Formula & Symmetry & System & observed & Theory & Calculated minimum vertical band gap [eV] \\
\hline
KHfO3 & C2/c & (110) surface, 7.7 Å film & - & HSE12s & 4.629 \\
zircon-type HfSiO₄ & - & (110)-oriented surface, 4.6 Å thick film & - & GGA-PBEsol & 4.043 \\
PbSnSSe & P21/m & - & - & HSE & 0.949 \\
Ba₂Zn₂O₂SeTe & P3m1 & (11-20)-oriented surface, 10.5 Å thick film & - & HSE & 2.836 \\
GeSe & R-3m & two-dimensional crystal, 3-layer & GeSe (Pnma): smallest direct gap 1.52 eV (nanostructure, 4 layers, diffuse reflectance) & TPSS & 0.864 \\
RbKNaSb & P-3m1 & - & - & HISS & 1.097 \\
CsAlTe2 & I4/mcm & (100) surface, 4.5 Å film & - & HSE & 3.080 \\
NbVO₅ & P2₁/m & (010)-oriented surface, 7.4 Å thick film & - & N12 & 2.029 \\
InAl₂Sb₃ & C2 & - & - & HSE12 & 1.788 \\
CsTlF2 & C2/m & - & - & LDA & 3.705 \\
In3Al2N2P3 & Imm2 & - & - & r2SCAN+rVV10 & 0.636 \\
AsSe₂ & C2/m & two-dimensional crystal, 3-layer & - & HISS+SOC & 1.809 \\
GeBiSbTe₄ & C2/m & two-dimensional crystal, 2-layer & bulk GeBiSbTe4 (trigonal, R-3m): band gap 0.2 eV & r2SCAN+rVV10 & 0.708 \\
Sr₂MgBi₂ & Cmc2₁ & - & - & GGA-PBEsol & 0.505 \\
Cs4BeP2 & R-3m & (11-20) surface, 9.0 Å film & - & HSE & 0.955 \\
Ag₂PbBr₄ & C2/m & (110)-oriented surface, 12.7 Å thick film & - & MS2 & 2.747 \\
RbBr₂Cl & Cm & (010)-oriented surface, 7.7 Å thick film & - & HSE & 3.152 \\
MgZn3Te4 & P3m1 & (11-20) surface, 6.5 Å film & bulk MgZn3Te4 (alloy, F-43m): band gap 2.4 eV (UV-vis-NIR transmittance) & HSE & 3.062 \\
CdGa₂SnO₆ & C2/c & (001)-oriented surface, 8.3 Å thick film & - & HSE & 2.421 \\
LiAgSO₄ & I-4 & (100)-oriented surface, 12.7 Å thick film & - & GGA-PBEsol & 2.808 \\
Sr₂MgS₃ & P-3m1 & (10-10)-oriented surface, 14.0 Å thick film & - & GGA-PBEsol & 1.729 \\
GeO & Imm2 & two-dimensional crystal, 2-layer & - & HSE & 3.555 \\
CaBi₂O₄ & C2/m & (010)-oriented surface, 8.8 Å thick film & - & GGA-PBEsol & 2.039 \\
ordered GaP₀.₅Sb₀.₅ & Cm & (010)-oriented surface, 4.1 Å thick film & - & GW (G0W0 from PBE) & 2.882 \\